Formula & Symmetry & System & Functional & Remark & Computed energy band gap [eV] & lab value \\
\hline
YSI & Pmmn & - & HSE06 & - & 3.38 & - \\
Cs4KBi4 & C2/m & - & r2SCAN+rVV10 & - & 0.00 & - \\
α-Al$_4$SiC$_4$ & - & start: r²SCAN & GW (G₀W₀@r2SCAN) & - & 2.21 & band gap = 2.5 eV (hexagonal wurtzite-type Al4SiC4, phase modulated spectroscopic ellipsometry) \\
β-CsBiS$_2$ & P2$_1$/c & - & DD-RSH-CAM with spin-orbit coupling & - & 2.68 & band gap = 1.43 eV (β, CsSbS2 type) \\
Cd$_2$ScSbO$_6$ & P2$_1$/c & - & HSE06 & - & 3.70 & - \\
CuPdS$_2$ & P4$_2$/mmc & - & HSE06 & - & 0.00 & - \\
SrCu$_{16}$Cd$_7$Sn$_8$S$_{32}$ & I$\bar{4}$2m & - & r2SCANh & - & 1.01 & - \\
zinc-blende gallium bismide & - & - & r2SCAN & - & 0.00 & - \\
BaAg$_2$SiS$_4$ & I222 & - & r2SCAN & - & 1.37 & BaAg2SiS4 (I-42m): band gap = 2.2 eV (powder, diffuse reflectance) \\
Ho$_2$GaSi & P2$_1$/m & - & r2SCAN & 4f levels left out & 0.00 & - \\
AlNbO$_3$ & R$\bar{3}$ & - & HSE06 & - & 0.76 & - \\
Ba2AsS3I & Pnma & - & HSE06 & - & 3.41 & - \\
Li$_4$CrO$_4$ & Cmcm & - & r2SCAN+U & - & 1.77 & - \\
InAsSe & Pbam & - & DD-RSH-CAM with spin-orbit coupling & - & 1.35 & - \\
Rb$_2$Pb$_2$Se$_3$ & C2/c & - & HSE06 & - & 1.41 & - \\
Y$_2$GaSi & Amm2 & - & r2SCAN & - & 0.00 & - \\
ZrCuSiAs-type LaZnAsO & P4/nmm & - & HSE06 & - & 1.29 & band gap = 1.5 eV (tetragonal ZrCuSiAs-type, quoted from earlier work) \\
RbLaW2O8 & C2/m & - & HSE06 & - & 5.22 & - \\
SrTiO3 & P63/mmc & - & HSE06 & - & 3.34 & SrTiO3 (perovskite): band gap = 3.2 eV (indirect, approximate) \\
Zn$_4$BeS$_5$ & I$\bar{4}$m2 & - & HSE06 & - & 3.67 & - \\
VZnAl$_2$ & P4/mmm & - & r2SCAN & - & 0.00 & - \\
CsYZnTe$_3$ & Cmcm & - & HSE06 & - & 2.11 & - \\
cubic distrontium silicide & - & - & HSE06 & - & 0.75 & - \\
ScAl$_3$N$_4$ & Cm & - & GW (G₀W₀@r2SCAN) & - & 5.43 & - \\
PbTe$_3$ & P4/mmm & - & HSE06+D3 & - & 0.00 & - \\
CoTe2 & P-3m1 & - & r2SCAN+rVV10 & - & 0.00 & CoTe2 (Pnnm): band gap = 0 eV (a metal, no gap) \\
Ag$_2$Zn$_2$F$_7$ & Fd$\bar{3}$m & - & r2SCAN & - & 0.00 & - \\
defect chalcopyrite cadmium selenogallate & - & - & HSE06 & - & 2.42 & band gap = 2.43 eV \\
DyNi2As2 & I4/mmm & - & PBEsol & 4f levels left out & 0.00 & - \\
Sr$_2$MgGe$_2$O$_7$ melilite & - & - & DD-r2SCANH with spin-orbit coupling & - & 7.41 & - \\
Cs2AgNbTe4 & Fddd & - & G0W0 with spin-orbit coupling & - & 2.25 & - \\
Pb$_2$TeO$_5$ & C2/c & - & G0W0 with spin-orbit coupling & - & 3.67 & - \\